GaNi6Mn (space group P4/mmm, #123), -0.8% strain applied along the [001] axis by PBEsol -> lattice constant a 3.537 Å, lattice constant c 6.931 Å, density 9.129 g/cm³, mean distance to the nearest neighbour 2.471 Å, shortest distance from Ni to its first shell of neighbours 2.467 Å, longest distance from Ni to its first shell of neighbours 2.501 Å
ε1-Cu3Ge, (001) biaxial strain, ε = +2% by r²SCAN -> lattice constant a 4.263 Å, lattice constant b 5.341 Å, lattice constant c 4.430 Å, density 8.669 g/cm³, mean distance to the nearest neighbour 2.552 Å, shortest distance from Cu to its first shell of neighbours 2.542 Å; vs expt.: Cu3Ge (Pmmn): a = 4.2 Å (on the paper's own axes)
C7H4BrNO (space group P2_1, #4), P = 4 GPa by HSE06+D3 -> lattice constant a 3.530 Å, lattice constant b 9.103 Å, lattice constant c 8.565 Å, density 2.404 g/cm³, mean distance to the nearest neighbour 1.227 Å, shortest distance from C to its first shell of neighbours 1.076 Å; vs expt.: C7H4BrNO (P21): a = 3.826, b = 9.615, c = 8.996 Å (single crystal, 100 K, single-crystal diffraction, on the paper's own axes)
Li3CeSb2 (space group P-3m1) by PBEsol -> lattice constant a 4.541 Å, lattice constant c 7.231 Å, density 5.201 g/cm³, mean distance to the nearest neighbour 2.816 Å, shortest distance from Li to its first shell of neighbours 2.716 Å, longest distance from Li to its first shell of neighbours 3.173 Å